First-principles data

1. monoclinic barium lanthanum niobium oxide Ba₂LaNbO₆ (space group C2/m), -2% axial strain in the [100] direction: LC-ωPBE calculated VBM–CBM gap 10.08 eV
2. rhombohedral MgGeTe₂ (space group R3̄m): AM05 calculated VBM–CBM gap 0.28 eV
3. triclinic zinc mercury tungsten oxide Zn₃HgW₂O₈ (space group P1), -1.2% axial strain in the [001] direction: mBEEF calculated VBM–CBM gap 1.45 eV
4. cubic Zr-Pt-Pb compound ZrPtPb (space group F4̄3m): r2SCAN calculated VBM–CBM gap 0.95 eV
5. orthorhombic CaZrO₃: HSE03 calculated VBM–CBM gap 5.38 eV
6. monoclinic cesium rubidium sulfide Cs₃Rb₅S₄ (space group Pm): r2SCANh calculated VBM–CBM gap 3.04 eV
7. monoclinic barium vanadium oxide Ba₂V₃O₉ (space group P2₁), +2.25% strain along [001], no Poisson relaxation: r2SCAN calculated VBM–CBM gap 0.80 eV
8. orthorhombic scandium sulfide Sc₂S₃ (space group Fddd): DD-r2SCANH calculated VBM–CBM gap 2.23 eV; vs expt.: band gap 2.53 eV (powder, diffuse reflection spectroscopy)